DFT results

ordered Sn1.5Si1.5Pb2 [Imm2]; DFT-r2SCAN; ρ_calc 6.468 g/cm3; ⟨d_NN⟩ 2.717 angstrom; a-axis lattice constant 4.446 angstrom; cell length b 4.476 angstrom; cell parameter along the c axis 32.75 angstrom; mean Pb-site bond distance (CN = 4) 2.875 angstrom
GaMn2WB4 [Pmmm]; DFT-PBEsol; ρ_calc 9.323 g/cm3; ⟨d_NN⟩ 1.958 angstrom; a-axis lattice constant 2.986 angstrom; cell length b 3.033 angstrom; cell parameter along the c axis 7.996 angstrom; mean Ga-site bond distance (CN = 2) 2.146 angstrom
NiMnLi4Ge2S8 [Amm2]; DFT-PBEsol; ρ_calc 2.921 g/cm3; ⟨d_NN⟩ 2.274 angstrom; a-axis lattice constant 7.478 angstrom; cell length b 7.450 angstrom; cell parameter along the c axis 11.08 angstrom; mean Li-site bond distance (CN = 4) 2.386 angstrom
C4H8N2O2Se [P-1]; HSE06+D3; ρ_calc 1.925 g/cm3; ⟨d_NN⟩ 1.168 angstrom; a-axis lattice constant 5.916 angstrom; cell length b 7.122 angstrom; cell parameter along the c axis 8.667 angstrom; mean Se-site bond distance (CN = 2) 1.910 angstrom
Au2Pd6Mo [C2/m]; DFT-PBEsol; ρ_calc 13.83 g/cm3; ⟨d_NN⟩ 2.715 angstrom; a-axis lattice constant 8.766 angstrom; cell length b 3.945 angstrom; cell parameter along the c axis 8.264 angstrom; lattice parameter β (conventional cell) 108.6 deg
TaAg2LiSe4 [P-42m]; DFT-PBEsol; ρ_calc 5.206 g/cm3; ⟨d_NN⟩ 2.499 angstrom; a-axis lattice constant 6.030 angstrom; cell parameter along the c axis 6.312 angstrom; mean Ta-site bond distance (CN = 4) 2.444 angstrom
Al4InSb2As3 [I-4m2]; DFT-r2SCAN; ρ_calc 4.331 g/cm3; ⟨d_NN⟩ 2.542 angstrom; a-axis lattice constant 4.215 angstrom; cell parameter along the c axis 29.83 angstrom; mean Sb-site bond distance (CN = 4) 2.638 angstrom
In2NiO4 [Imma]; DFT-PBEsol; ρ_calc 6.767 g/cm3; ⟨d_NN⟩ 2.086 angstrom; a-axis lattice constant 6.203 angstrom; cell length b 6.348 angstrom; cell parameter along the c axis 8.782 angstrom; mean distance between the In site and its first-shell neighbors 2.130 angstrom
Bi2PbSr [P4/mmm]; DFT-r2SCAN; ρ_calc 9.174 g/cm3; ⟨d_NN⟩ 3.529 angstrom; a-axis lattice constant 5.200 angstrom; cell parameter along the c axis 4.772 angstrom; mean Pb-site bond distance (CN = 12) 3.578 angstrom
Co2NiIn3 [I4/mmm], I4/mmm order with 67% unlike pairs; DFT-PBEsol; ρ_calc 9.796 g/cm3; ⟨d_NN⟩ 2.669 angstrom; a-axis lattice constant 4.371 angstrom; cell parameter along the c axis 18.49 angstrom
PdFeCaSi2 [I-4m2]; DFT-PBEsol; ρ_calc 5.430 g/cm3; ⟨d_NN⟩ 2.495 angstrom; a-axis lattice constant 3.984 angstrom; cell parameter along the c axis 9.960 angstrom; mean Pd-site bond distance (CN = 4) 2.348 angstrom
NiPdCo2Mn4 [Amm2]; DFT-PBEsol; ρ_calc 8.505 g/cm3; ⟨d_NN⟩ 2.483 angstrom; a-axis lattice constant 4.085 angstrom; cell length b 5.846 angstrom; cell parameter along the c axis 8.221 angstrom
NbS2 [P-6m2]; r2SCAN+D3(BJ); ρ_calc 4.511 g/cm3; ⟨d_NN⟩ 2.470 angstrom; a-axis lattice constant 3.331 angstrom; cell parameter along the c axis 24.06 angstrom; mean S-site bond distance (CN = 3) 2.470 angstrom [experiment: NbS2 (P-6m2): a = 3.31 Å (film, 1 layer); NbS2 (rhombohedral, R3m): density 4.4 g/cm³ (298 K)]
Er3Co2Zn [P4/mmm]; DFT-PBEsol; ρ_calc 10.26 g/cm3; ⟨d_NN⟩ 2.853 angstrom; a-axis lattice constant 3.289 angstrom; cell parameter along the c axis 10.25 angstrom; mean distance between the Er site and its first-shell neighbors 3.041 angstrom
L12 AgPt3, under uniaxial strain of +0.5% in the [110] direction; DFT-r2SCAN; ρ_calc 18.34 g/cm3; ⟨d_NN⟩ 2.808 angstrom; shortest Ag–neighbor distance in the first coordination shell 2.808 angstrom; distance from Ag to its farthest first-shell neighbor 2.823 angstrom; mean strain normal to the load axis -0.182 %
In3N2As [I4/mmm]; DFT-r2SCAN; ρ_calc 7.537 g/cm3; ⟨d_NN⟩ 2.306 angstrom; a-axis lattice constant 3.647 angstrom; cell parameter along the c axis 14.82 angstrom; mean N-site bond distance (CN = 6) 2.509 angstrom
SnMnS3 [P21/m]; DFT-PBEsol; ρ_calc 4.384 g/cm3; ⟨d_NN⟩ 2.368 angstrom; a-axis lattice constant 6.677 angstrom; cell length b 3.478 angstrom; cell parameter along the c axis 9.117 angstrom; lattice parameter β (conventional cell) 105.1 deg
AuAgS [C2/c]; r2SCAN+D3(BJ); ρ_calc 8.453 g/cm3; ⟨d_NN⟩ 2.395 angstrom; a-axis lattice constant 10.18 angstrom; cell length b 8.123 angstrom; cell parameter along the c axis 8.070 angstrom; lattice parameter β (conventional cell) 127.5 deg [experiment: AuAgS (petrovskaite): density 9.44 g/cm³ (X-ray density)]
Ag3Au2Sc2 [C2/m]; DFT-r2SCAN; ρ_calc 10.52 g/cm3; ⟨d_NN⟩ 2.848 angstrom; a-axis lattice constant 9.286 angstrom; cell length b 4.033 angstrom; cell parameter along the c axis 6.855 angstrom; lattice parameter β (conventional cell) 96.88 deg
Mn2CoGa [P4/mmm]; DFT-PBEsol; ρ_calc 8.134 g/cm3; ⟨d_NN⟩ 2.516 angstrom; a-axis lattice constant 3.967 angstrom; cell parameter along the c axis 3.095 angstrom; mean Co-site bond distance (CN = 12) 2.612 angstrom
PdSi4 [Ccce]; DFT-PBEsol; ρ_calc 4.834 g/cm3; ⟨d_NN⟩ 2.442 angstrom; a-axis lattice constant 5.601 angstrom; cell length b 9.587 angstrom; cell parameter along the c axis 5.598 angstrom; mean Si-site bond distance (CN = 2) 2.451 angstrom
Al4B3Sb3As4 [R3m]; DFT-r2SCAN; ρ_calc 4.492 g/cm3; ⟨d_NN⟩ 2.282 angstrom; a-axis lattice constant 3.889 angstrom; cell parameter along the c axis 68.19 angstrom; mean Sb-site bond distance (CN = 4) 2.486 angstrom
Fe [R-3m]; DFT-r2SCAN; ρ_calc 9.379 g/cm3; ⟨d_NN⟩ 2.371 angstrom; a-axis lattice constant 2.428 angstrom; cell parameter along the c axis 17.43 angstrom; mean Fe-site bond distance (CN = 12) 2.409 angstrom [experiment: Fe (α (bcc), Im-3m): density 7.86 g/cm³]
C18H8N4Te2 [C2/m]; r2SCAN+D3(BJ); ρ_calc 2.559 g/cm3; ⟨d_NN⟩ 1.272 angstrom; a-axis lattice constant 10.99 angstrom; cell length b 18.95 angstrom; cell parameter along the c axis 3.357 angstrom; lattice parameter β (conventional cell) 96.39 deg
NbTaSe5 [C2/m]; DFT-r2SCAN; ρ_calc 5.569 g/cm3; ⟨d_NN⟩ 2.501 angstrom; a-axis lattice constant 16.37 angstrom; cell length b 9.970 angstrom; cell parameter along the c axis 5.147 angstrom; lattice parameter β (conventional cell) 108.3 deg
TaCo3Si5 [I-4m2]; DFT-r2SCAN; ρ_calc 6.871 g/cm3; ⟨d_NN⟩ 2.344 angstrom; a-axis lattice constant 3.836 angstrom; cell parameter along the c axis 16.36 angstrom; mean Ta-site bond distance (CN = 4) 2.400 angstrom
Ti3Ni5 [Cmmm]; DFT-PBEsol; ρ_calc 7.388 g/cm3; ⟨d_NN⟩ 2.451 angstrom; a-axis lattice constant 6.211 angstrom; cell length b 7.842 angstrom; cell parameter along the c axis 4.033 angstrom; mean distance between the Ni site and its first-shell neighbors 2.626 angstrom
CaPb3O4 [Cmmm]; DFT-r2SCAN; ρ_calc 8.956 g/cm3; ⟨d_NN⟩ 2.507 angstrom; a-axis lattice constant 7.279 angstrom; cell length b 10.25 angstrom; cell parameter along the c axis 3.608 angstrom; mean Pb-site bond distance (CN = 6) 2.600 angstrom
CdTe [Pnma]; rev-vdW-DF2; ρ_calc 5.908 g/cm3; ⟨d_NN⟩ 2.804 angstrom; a-axis lattice constant 9.283 angstrom; cell length b 4.552 angstrom; cell parameter along the c axis 6.387 angstrom; mean Cd-site bond distance (CN = 3) 2.813 angstrom [experiment: CdTe (cubic, F-43m): density 5.86 g/cm³]
FeV2 [P-3m1]; DFT-PBEsol; ρ_calc 7.444 g/cm3; ⟨d_NN⟩ 2.457 angstrom; a-axis lattice constant 3.993 angstrom; cell parameter along the c axis 2.548 angstrom; mean Fe-site bond distance (CN = 14) 2.644 angstrom
AgMg3Ca4Sr4 [P1], under 4 GPa; DFT-r2SCAN (remark: doubtful: the cells may differ in a second way, such as a distortion that only some of them made, so their differences needn't come from the stated change); ρ_calc 2.919 g/cm3; ⟨d_NN⟩ 3.156 angstrom; shortest Mg–neighbor distance in the first coordination shell 2.856 angstrom; distance from Mg to its farthest first-shell neighbor 3.678 angstrom; volume change -17.80 %
Sn6GePb5 [P3m1]; DFT-r2SCAN; ρ_calc 6.844 g/cm3; ⟨d_NN⟩ 2.846 angstrom; a-axis lattice constant 4.676 angstrom; cell parameter along the c axis 23.33 angstrom; mean Pb-site bond distance (CN = 4) 2.933 angstrom